Within PET-OMat-S (machine-learned potential), MoZrSi (space group Pnma) (biaxial ε∥ = +0.75%, (001) plane) is found to have a cell volume per atom of 17.1 A^3/atom. Within PBEsol, In2ZnNb3 (space group P4/mmm) (at 3 GPa) is found to have a cell volume per atom of 17.4 A^3/atom. Within HSE06+D3, TiSHCl (space group R3m) is found to have a cell volume per atom of 14.6 A^3/atom. Within MACE-MPA-0 (machine-learned potential), Sc3S (space group Cmcm) (-3% uniaxial strain along [010]) is found to have a cell volume per atom of 20.0 A^3/atom. BeZrIrAl (space group F-43m) was studied in WC, where its cell volume per atom equals 14.8 A^3/atom. Within PBEsol, InAg6Ni3Sb (space group Cm) ([010] axis strained uniaxially by +0.5%) is found to have a cell volume per atom of 15.7 A^3/atom. Ti2Au2AlGa (space group P-4m2) was studied in r2SCAN, where its cell volume per atom equals 18.5 A^3/atom. Within PET-OMat-S (machine-learned potential), Ca3Ni7SiGe (space group R-3m) (R-3m order with 100% unlike pairs) is found to have a cell volume per atom of 15.1 A^3/atom. AlCuAg2Sc4 (space group R-3m) was studied in PBEsol, where its cell volume per atom equals 18.7 A^3/atom. Pt7Co2 (space group P-31m) was studied in rMS-RPBEl, where its cell volume per atom equals 14.3 A^3/atom. Within rVV10, AsSbSeTe2 (space group R3m) is found to have a cell volume per atom of 29.8 A^3/atom. C9H5N (space group P-1) (biaxial ε∥ = +1.5%, (010) plane) was studied in rVV10, where its cell volume per atom equals 11.1 A^3/atom. Experimentally, unstrained C9H5N (P-1) has a volume of 11.28 Å³/atom (120 K, diffraction).